DFT results

* Y₂Pt₂In₃ in C2/m, neutral yttrium vacancy, 28 atoms/cell: r²SCAN density of states within about 0.4 eV of the Fermi level 0.546 states/eV per atom
* HfCuGe2 in P4/nmm, (100) surface, 7.5 Å film: r2SCAN+SOC work function 4.47 eV
* In₂PSb in Cm, (0 1 0) surface plane, film thickness 6.6 Å: r²SCAN calculated smallest direct gap 0.918 eV
* GaAl₃Sb₂As₂ in Amm2: HSE06 (remark: doubtful) mean electron mass 0.12 electron masses
* SnAs, (101̄0) slab, approximately 10 Å thick: r²SCAN calculated band gap 0.00 eV
* Ta2WMoN4 in P3m1, neutral Ta-on-Mo antisite, 32-atom cell: GAM density of states within about 0.4 eV of the Fermi level 0.292 states/eV per atom
* Mg₃Si₂ in P4/mbm: LDA density of states within about 0.4 eV of the Fermi level 0.279 states/eV per atom
* rocksalt CdO: HSE06 calculated band gap 0.86 eV [experiment: band gap 0.84 eV (100 K, thermoreflectance)]